Task: estimate the a learned potential, at 300 K with vibrations, on a structure that the potential relaxed and DFT didn't result for OSc8 in No. 164.
Answer: volume at 300 K with vibrations by a learned potential 21.85 Å³ per atom

Task: estimate the a learned potential, at 300 K with vibrations, on a structure that the potential relaxed and DFT didn't result for Na6Fe2ClO8F in Fm-3m.
Answer: volume at 300 K with vibrations by a learned potential 15.58 Å³ per atom

Q: What does a learned potential, at 300 K with vibrations, on a structure that the potential relaxed and DFT didn't give for C2F5Fe4Li5V2 in No. 129?
A: The volume at 300 K with vibrations by a learned potential is 9.30 Å³ per atom.

Task: estimate the a learned potential, at 300 K with vibrations, on a structure that the potential relaxed and DFT didn't result for Co2FeGe in No. 225.
Answer: volume at 300 K with vibrations by a learned potential 11.68 Å³ per atom

Q: What does a learned potential, at 300 K with vibrations, on a structure that the potential relaxed and DFT didn't give for HOTi2 in No. 166?
A: The volume at 300 K with vibrations by a learned potential is 9.34 Å³ per atom.

Task: estimate the a learned potential, at 300 K with vibrations, on a structure that the potential relaxed and DFT didn't result for Si2V in No. 180.
Answer: volume at 300 K with vibrations by a learned potential 12.75 Å³ per atom
As measured, it has a volume of 12.82 Å³/atom (diffraction).

Q: What does a learned potential, at 300 K with vibrations, on a structure that the potential relaxed and DFT didn't give for CuNi4O5 in No. 2?
A: The volume at 300 K with vibrations by a learned potential is 9.20 Å³ per atom.

Task: estimate the a learned potential, at 300 K with vibrations, on a structure that the potential relaxed and DFT didn't result for S5Sc2Sn in No. 12.
Answer: volume at 300 K with vibrations by a learned potential 22.42 Å³ per atom